DFT results

At the HSE06 level, Cu4Cd2Ge2SeSTe6 [Cm] (+1.5% biaxial strain in the (001) plane) shows a volume of 27.4 Å³/atom.
According to rev-vdW-DF2, AuCl3 [No. 14] (biaxially strained by +0.5% in the (001) plane) has a volume of 26.0 Å³/atom. As measured, unstrained AuCl3 (P21/c) has a volume of 26.81 Å³/atom (diffraction).
At the PET-OMAD-S+D3(BJ) (machine-learned potential) level, C10H9N3 [No. 2] (P = 1.5 GPa) shows a volume of 8.5 Å³/atom. Measurements on C10H9N3 (P-1) at ambient pressure find a volume of 10.40 Å³/atom (200 K, diffraction).
According to r²SCAN, SiTaTi [No. 189] has a volume of 15.7 Å³/atom.
According to OFR2, CdSiP2 [I-42d] has a volume of 21.0 Å³/atom.
At the PBEsol level, MoO6Pb3 [No. 12] shows a volume of 15.1 Å³/atom.
At the PBEsol level, Cd2Mg2SeTe3 [No. 38] shows a volume of 32.0 Å³/atom.
According to PBEsol, Mg4ScSe5 [No. 139] has a volume of 20.2 Å³/atom.
At the vdW-DF-cx level, IrTi [No. 123] (-0.8% [001] uniaxial strain) shows a volume of 14.7 Å³/atom. Experimentally, unstrained IrTi (P4/mmm) has a volume of 14.74 Å³/atom (diffraction).
According to r²SCAN, Ag3Co3W2 [No. 38] (P = 5 GPa) has a volume of 14.0 Å³/atom.
At the GFN1-xTB (tight binding) level, CdPb6STe6 [No. 160] (biaxially strained by +1% in the (0001) plane) shows a volume of 29.1 Å³/atom.
According to r²SCAN, PbZr2 [No. 140] has a volume of 23.8 Å³/atom.
According to LDA, CdGe4Se5 [No. 139] has a volume of 21.8 Å³/atom.
According to r²SCAN, ClCsO6Pd [No. 149] has a volume of 15.4 Å³/atom.
According to SOGGA11, K2NiF4-type O4Sr2Ti has a volume of 14.3 Å³/atom. Measurements on O4Sr2Ti (I4/mmm) find a volume of 13.58 Å³/atom (diffraction).
According to r2SCAN+rVV10, H2LaO4Yb [No. 6] (biaxially strained by -1.6% in the (100) plane) has a volume of 11.4 Å³/atom.